Simulation summary

Within r2SCAN meta-GGA, Y3As2S (space group P-3m1) is found to have a permittivity at 633 nm (ε1) of 6.6 and a permittivity at 633 nm (ε2) of 3.5.
Within r2SCAN meta-GGA, Ba9Zn4N (space group I4/m, No. 87) is found to have a mean Bader basin volume (Ba) of 36.6 Å³, a mean Bader basin volume (Zn) of 49.4 Å³ and a mean Bader basin volume (N) of 19.6 Å³.
Within r2SCAN meta-GGA, Sr3InGaSi2 (space group Imm2) is found to have an elastic constant (C11) of 112 GPa, an elastic constant (C12) of 17.6 GPa, an elastic constant (C13) of 22.4 GPa, an elastic constant (C22) of 76.4 GPa, an elastic constant (C23) of 22.9 GPa and an elastic constant (C33) of 93.6 GPa.
V4ZnSnC2 (space group P-6m2, No. 187) was studied in r2SCAN meta-GGA, where its net moment equals 0.00 μB per atom.
ScTa2Fe3 (space group P4/mmm) was studied in r2SCAN meta-GGA, where its interband ε2 (0.5 eV) equals 37, its interband ε2 (0.75 eV) equals 34, its interband ε2 (1 eV) equals 35, its interband ε2 (1.25 eV) equals 32, its interband ε2 (1.5 eV) equals 27 and its interband ε2 (2 eV) equals 23.
Within r2SCAN meta-GGA, FrTcF6 (space group R-3m, No. 166) is found to have a field gradient Vzz (F) of 9.62 ×10²¹ V/m² and a field gradient's asymmetry (F) of 0.66.
Within r²SCAN+U, La5Ti4O15 (space group P2_1/c, No. 14) is found to have a bulk modulus of 161 GPa.
Within r2SCAN meta-GGA, HfTiB3 (space group Cmcm, No. 63) is found to have a quadrupole coupling size (Ti) of 14.1 MHz and a highest NQR line (Ti) of 2.88 MHz.
In2GaVO6 (space group R3, No. 146) was studied in r²SCAN+U, where its gap slope with pressure equals 1.1 meV/GPa, its theoretical gap slope with log volume equals -0.20 eV, its log moment slope with log volume equals 0.14 and its hydrostatic bulk modulus equals 188 GPa.
Within r²SCAN+rVV10, ordered RaTe0.5S0.5 (space group R-3m, No. 166) is found to have an energy above hull of 28 meV/atom, a cohesive energy of 4.35 eV/atom, a density of 6.20 g/cm³ and a formation energy with spin-orbit coupling of -2.111 eV/atom.
Within r2SCAN meta-GGA, Nb3Al2N (space group P4_132, No. 213) is found to have an absorption of a small sphere in water (400 to 700 nm) of 13 μm²/μm³ and an absorption of a small sphere in water (700 to 1350 nm) of 4.6 μm²/μm³.
Within r²SCAN+SOC, KBaB5O9 (space group P2_1/c, No. 14) is found to have a valence spin splitting of 0.00 meV, a valence spin splitting coefficient α of 0.00 eV Å, a conduction spin splitting of 0.00 meV and a conduction spin splitting coefficient α of 0.00 eV Å.
Within r2SCAN meta-GGA, Na6CrH8 (space group Fm-3m) is found to have a theoretical band gap of 0.00 eV.
BaCeO3 (space group Pnma) was studied in r2SCAN meta-GGA, where its elastic constant (C44) equals 51.0 GPa, its elastic constant (C55) equals 51.2 GPa and its elastic constant (C66) equals 51.0 GPa.
RbLaHgTe3 (space group Cmcm, No. 63) was studied in r²SCAN+rVV10, where its nearest neighbours (Hg–Te) equals 2.80 Å, its nearest neighbours (La–Te) equals 3.24 Å and its nearest neighbours (Rb–Te) equals 3.66 Å.
Hf2TiCu (space group P4/mmm, No. 123) was studied in r2SCAN meta-GGA, where its plasma frequency equals 3.32 eV, its rms Fermi velocity equals 3.21 ×10⁵ m/s, its resistivity times mean free path equals 15.7 ×10⁻¹⁶ Ω m², its lowest plasma frequency equals 2.72 eV, its highest plasma frequency equals 3.58 eV and its resistivity times mean free path along best axis equals 13.5 ×10⁻¹⁶ Ω m².
Within r2SCAN meta-GGA, SrHf3N4 (space group P6_3/mmc, No. 194) is found to have a states at the Fermi level per eV per atom of its element (Sr 4d) of 0.21, a states at the Fermi level per eV per atom of its element (Hf 5d) of 0.34 and a states at the Fermi level per eV per atom of its element (N 2p) of 0.065.
Within r2SCAN meta-GGA, NaLiIrCl6 (space group P-31c) is found to have a net moment of 0.11 μB per atom.
Sc4InC2Sb (space group P-6m2, No. 187) was studied in r2SCAN meta-GGA, where its elastic constant (C11) equals 193 GPa, its elastic constant (C12) equals 63.0 GPa, its elastic constant (C13) equals 43.9 GPa, its elastic constant (C33) equals 193 GPa and its elastic constant (C44) equals 55.0 GPa.
Ti2PdAl3 (space group P6_3/mmc, No. 194) was studied in r2SCAN meta-GGA, where its interband ε2 (0.5 eV) equals 64, its interband ε2 (0.75 eV) equals 53, its interband ε2 (1 eV) equals 34, its interband ε2 (1.25 eV) equals 27, its interband ε2 (1.5 eV) equals 26 and its interband ε2 (2 eV) equals 22.
Within r2SCAN meta-GGA, La2CF2 (space group P-3m1, No. 164) is found to have a bulk over shear modulus of 2.06, a longitudinal sound speed of 5.28 km/s, a transverse sound speed of 2.86 km/s, a mean sound speed of 3.19 km/s, a Debye temperature of 361 K and a minimum lattice thermal conductivity of 0.88 W/(m K).
Mn17Si2C4 (space group P2_1/m, No. 11) was studied in r2SCAN meta-GGA, where its elastic constant (C11) equals 272 GPa, its elastic constant (C12) equals 60.6 GPa, its elastic constant (C13) equals 52.4 GPa, its elastic constant (C22) equals 187 GPa, its elastic constant (C23) equals 71.4 GPa and its elastic constant (C33) equals 229 GPa.
Within r²SCAN+rVV10, Tl2Rh2USe6 (space group C2/m, No. 12) is found to have a nearest neighbours (Rh–Se) of 2.52 Å, a nearest neighbours (U–Se) of 2.79 Å and a nearest neighbours (Tl–Se) of 3.23 Å.
Within r2SCAN meta-GGA, BaSrMg2Si2 (space group P4mm, No. 99) is found to have a volume of 27.2 Å³ per atom.
Within r²SCAN+rVV10, rock-salt LaTe (space group Fm-3m) (remark: metallic, and in good metals electrons carry most of the heat) is found to have an electronic thermal conductivity by Wiedemann Franz at 300 K (r2SCAN) of 25 W/(m K), a bulk over shear modulus of 2.54, a longitudinal sound speed of 3.77 km/s, a transverse sound speed of 1.91 km/s, a mean sound speed of 2.14 km/s, a Debye temperature of 198 K and a minimum lattice thermal conductivity of 0.40 W/(m K). When LaTe (Fm-3m) is measured, the Debye temperature is 175 K (calorimetric, low-temperature specific heat).
Li4MgSeO6 (space group C2, No. 5) was studied in r2SCAN meta-GGA, where its field gradient Vzz (Mg) equals 0.92 ×10²¹ V/m², its field gradient's asymmetry (Mg) equals 0.42, its quadrupole coupling size (Mg) equals 4.44 MHz, its highest NQR line (Mg) equals 1.29 MHz, its field gradient Vzz (Se) equals -0.89 ×10²¹ V/m² and its field gradient's asymmetry (Se) equals 0.13.
BiIn3Te2 (space group I4/mmm) was studied in r²SCAN+rVV10, where its unscreened plasma energy of free electrons equals 5.80 eV, its least unscreened plasma energy over polarisations equals 4.49 eV, its lowest plasmon equals 13.75 eV, its plasmonic quality −ε1/ε2 at 633 nm equals 0.22, its sunlight absorbed by an opaque piece equals 38 % and its daylight through a 10 nm film equals 21 %.
Within r2SCAN meta-GGA, CrFe4Ir (space group F-43m) is found to have a plasma frequency of 3.85 eV, a rms Fermi velocity of 3.92 ×10⁵ m/s, a resistivity times mean free path of 13.6 ×10⁻¹⁶ Ω m² and a spin polarisation of current of -4 %.
Sc6AlAs2 (space group P-62m, No. 189) was studied in r2SCAN meta-GGA, where its mean interband ε2 from 800 to 2500 nm equals 21.
Within r²SCAN shifted to the HSE06 gap, SrGe6N8 (space group Imm2, No. 44) is found to have an onset of direct absorption at 1 per μm of 4.56 eV, a theoretical onset above band gap of 0.38 eV, an onset of direct absorption at 10 per μm of 4.73 eV, a direct absorption at 589 nm of 0.00 per μm and an efficiency of an ideal solar cell 0.5 μm thick by direct absorption of 0.0 %.
Within r2SCAN meta-GGA, La2Rh3ZnSi4 (space group P-4m2, No. 115) is found to have a unscreened plasma energy of free electrons of 4.03 eV, a least unscreened plasma energy over polarisations of 2.50 eV, a lowest plasmon of 15.50 eV, a plasmonic quality −ε1/ε2 at 633 nm of 0.22, a sunlight absorbed by an opaque piece of 41 % and a daylight through a 10 nm film of 34 %.
Within r2SCAN meta-GGA, Zr12TiZn3 (space group P4/mmm) is found to have a colour CIELAB (L*) of 81, a colour CIELAB (a*) of 2, a colour CIELAB (b*) of 3 and a colour CIELAB (C*) of 4.